With r2SCAN, we obtain for CdPb7Te8 (space group R3m, #160) (same cell size and shape as CdHg7Te8) (remark: doubtful: the gap is so narrow that the bands may be crossed or inverted) a computed direct gap E_g,dir of 0.321 eV. Calculations on Sr2GeO2S2 (space group C2/m) with r2SCAN yield a computed direct gap E_g,dir of 2.744 eV. With sX-LDA, we obtain for Cs2NiBrCl5 (space group I4mm, #107) (+1.2% isotropic strain within the (001) plane) a computed direct gap E_g,dir of 1.575 eV. Calculations on In5GaAlP7 (space group R3m) (+1.2% biaxial strain in the (0001) plane) with r2SCAN yield a computed direct gap E_g,dir of 0.928 eV. With optB88-vdW, we obtain for CsAg2PS4 (space group I-42m, #121) a computed direct gap E_g,dir of 1.866 eV. Experimentally, unstrained HgS (P3221) has a band gap of 2.0 eV. With QSGW, we obtain for cinnabar (HgS) (space group P3221) (+4.5% shear strain between [1-100] and [11-20]) a computed direct gap E_g,dir of 3.071 eV. Calculations on CdB2O4 (space group I4/m, #87) with LDA yield a computed direct gap E_g,dir of 3.850 eV. Calculations on HfSn2S6 (space group C2/m) (on the lattice of HfSn2Se6) with vdW-DF yield a computed direct gap E_g,dir of 0.730 eV. Calculations on Tl6WO12 (space group R-3, #148) (under +6.75% shear between [11-20] and [0001]) with HSE06 yield a computed direct gap E_g,dir of 1.381 eV and a median of the optical transition energies of 5.760 eV. Calculations on BaSiF6 (space group Fm-3m) with PBEsol yield a computed direct gap E_g,dir of 7.113 eV. Experiment gives MgWO4 (wolframite, monoclinic, P2/c) a band gap of 4.06 eV. Calculations on MgWO4 (space group I41/a, #88) with WC yield a computed direct gap E_g,dir of 2.941 eV. With HSE06, we obtain for Tl2CdPbS4 (space group I-42m) a computed direct gap E_g,dir of 1.528 eV and a hole effective mass (harmonic mean over directions) of 0.534 m0. Calculations on wolframite-type GaTaO4 with DD-RSH-CAM yield a computed direct gap E_g,dir of 6.658 eV. Calculations on LuBr3 (space group P63/m) with HSE06+D3 yield a computed direct gap E_g,dir of 4.602 eV. Calculations on Mg3Nb6O11 (space group P-3m1, #164) (-0.75% isotropic strain within the (10-10) plane) with LC-ωPBE yield a computed direct gap E_g,dir of 6.782 eV. With HSE06, we obtain for BaCu2O2 (space group I41/amd, #141) (+3% isotropic strain within the (001) plane) a computed direct gap E_g,dir of 2.432 eV. Calculations on Sc4SSeTe4 (space group Cm, #8) with GW (G0W0 from r2SCAN) yield a computed direct gap E_g,dir of 1.619 eV. Calculations on In2O2ClBr (space group Pmm2) (on the lattice of Tl2O2ClBr) with DD-PBE0 yield a computed direct gap E_g,dir of 4.290 eV. With r2SCANh, we obtain for C2Cl3N (space group Cmc21, #36) (under 3 GPa pressure) a computed direct gap E_g,dir of 5.559 eV. Calculations on HgGa4As4S (space group R3m, #160) (-1.2% isotropic strain within the (10-10) plane) with HSE06 yield a computed direct gap E_g,dir of 1.231 eV, an elastic strain energy of 3.287 meV per atom and a mean in-plane stress σ_∥ (positive = tensile) of -1.845 GPa. Calculations on C2H9N4O4P (space group Cc) with HSE06+D3 yield a computed direct gap E_g,dir of 6.603 eV. With SOGGA11-X, we obtain for C10H5F5Fe (space group P21/m) (at 2 GPa) a computed direct gap E_g,dir of 7.115 eV. With SOGGA11-X, we obtain for In2Al6AsPSb6 (space group Cm, #8) (-4.5% isotropic strain within the (001) plane) a computed direct gap E_g,dir of 1.965 eV. With HSE06@PBE, we obtain for GaAl3As2P2 (space group Pm, #6) a computed direct gap E_g,dir of 2.126 eV. With HSE06+D3, we obtain for C6H10S2 (space group P21/c, #14) (-0.75% isotropic strain within the (001) plane) a computed direct gap E_g,dir of 4.696 eV and a hole effective mass (harmonic mean over directions) of 1.393 m0. In experiments on unstrained PbO (P4/nmm), the smallest direct gap is 2.84 eV (300 K, optical absorption). Calculations on β-PbO (space group Pbcm, #57) (-0.8% axial strain in the [001] direction) with rev-vdW-DF2 yield a computed direct gap E_g,dir of 2.224 eV. Calculations on NaAg2ScCl6 (space group R3, #146) with HSE06 yield a computed direct gap E_g,dir of 4.259 eV. Calculations on SrAuSeF (space group P4/nmm, #129) with LC-ωPBE yield a computed direct gap E_g,dir of 6.146 eV. With HSE06, we obtain for In4Ga3AlAs8 (space group P-4m2, #115) (-1.5% axial strain in the [110] direction) a computed direct gap E_g,dir of 0.846 eV, an elastic strain energy of 1.325 meV per atom and an applied uniaxial stress (σ > 0 for tension) of -1.043 GPa. Calculations on C4H8I4Sn (space group P-421c, #114) with LDA yield a computed direct gap E_g,dir of 2.975 eV. With r2SCAN+D3(BJ), we obtain for C6Cl4F8N2O6 (space group P-1, #2) a computed direct gap E_g,dir of 4.049 eV. With rSCAN, we obtain for ordered Ga0.5Al0.5As (space group P3m1, #156) a computed direct gap E_g,dir of 1.189 eV.